When β-Li3Sb is calculated with PBEsol, the cell volume per atom is 17.2 Å3/atom. When it is measured, the volume is 17.75 Å³/atom (diffraction).
When C15 ZrV2 (space group Fd-3m) is calculated with PBE, the cell parameter a is 7.357 Å, the crystallographic density D_x is 6.443 g/cm³ and the average distance from each atom to its closest neighbor is 2.751 Å. When ZrV2 (Fd-3m) is measured, a = 7.416 Å (MgCu2 type) and the density is 6.4 g/cm³.
We ran PBE on gallium scandium nitride (GaSc3N4) (space group Imma) and found that its crystallographic density D_x is 4.838 g/cm³, its average distance from each atom to its closest neighbor is 2.178 Å, its cell parameter a is 4.488 Å, its b lattice parameter is 4.508 Å and its unit cell dimension c is 17.68 Å.
We ran rev-vdW-DF2 on CuCrNI (space group R3m) (at 4 gigapascals) (remark: not the ground state) and found that its cell volume per atom is 16.4 Å3/atom.
We ran LAK on potassium gold bromide (KAuBr2) (space group P-3m1) and found that its theoretical E_g is 1.48 eV.
When tantalum niobium molybdenum carbide (Ta2Nb3MoC6) (space group P3m1) is calculated with r2SCAN, the enthalpy of formation is -0.58 eV atom⁻¹.
We ran PBEsol on zincblende SnC (uniaxial strain ∥ [110]: -0.8%) and found that its cell volume per atom is 15.9 Å3/atom.
When MgInTe2I (space group P2/m) is calculated with PBE+D3(BJ), the cell volume per atom is 33.2 Å3/atom.
We ran HSE06 on calcium scandium vanadium oxide (Ca2ScVO6) (space group I4/m) (-2% (001) biaxial strain) and found that its theoretical E_g is 2.94 eV.
When intermetallic FeCoNi (space group I4mm) is calculated with EAM (force field), the elastic tensor component C44 is 118.0 GPa and the Voigt-Reuss-Hill Poisson ratio ν_VRH is 0.370. When FeCoNi (alloy, Fm-3m) is measured, the Poisson's ratio is 0.34 (isotropic average from single-crystal sound velocities).
When PbSc2B2O7 (space group R32) is calculated with r²SCAN+rVV10, the cell volume per atom is 16.6 Å3/atom.
When SbNbO4 (space group Pnna) is calculated with PBEsol, the lowest q = 0 optical phonon frequency ν_opt (minus sign if imaginary) is -38.27 cm^-1, the average electronic part of the relative permittivity is 6.277 and the isotropically averaged refractive index n(λ → ∞) is 2.505. In experiments on SbNbO4 (stibiocolumbite, Pna21), the refractive index is 2.3977 (at 589 nm, least principal value, natural mineral, may contain Ta).